Simulation summary

crystal  symmetry  case  observed  method  calculated VBM–CBM gap [eV]
NbMo  Pm-3m  -3% uniaxial strain along [110]  -  AM05  0.0
GaBAl3O8  Cm  -  -  mBEEF  0.0
1T-TiSe2  P-3m1  at 0.5 GPa  TiSe2 (1T, normal (undistorted) phase, P-3m1) at ambient pressure: band gap 0.08 eV (single crystal, ARPES)  rVV10  0.0
PtGe$_{6}$S$_{2}$Se$_{5}$  No. 12  at 1 GPa  -  GGA-PBEsol  0.0
TaSe2  R-3m  -  TaSe2 (phase not stated): band gap 0 eV (a metal, no gap)  LDA  0.0
CuScS$_{2}$  No. 122  -  CuScS2 (P3m1): band gap 2.05 eV (powder, diffuse reflection spectroscopy)  HSE  2.2
CsCl-type MgO  -  at 16 GPa  MgO (rock-salt, Fm-3m) at ambient pressure: band gap 7.8 eV (approximate)  r²SCAN  4.4
Rb$_{3}$TaS$_{4}$  No. 217  at the lattice parameters of Rb$_{3}$TaSe$_{4}$  -  HSE  3.6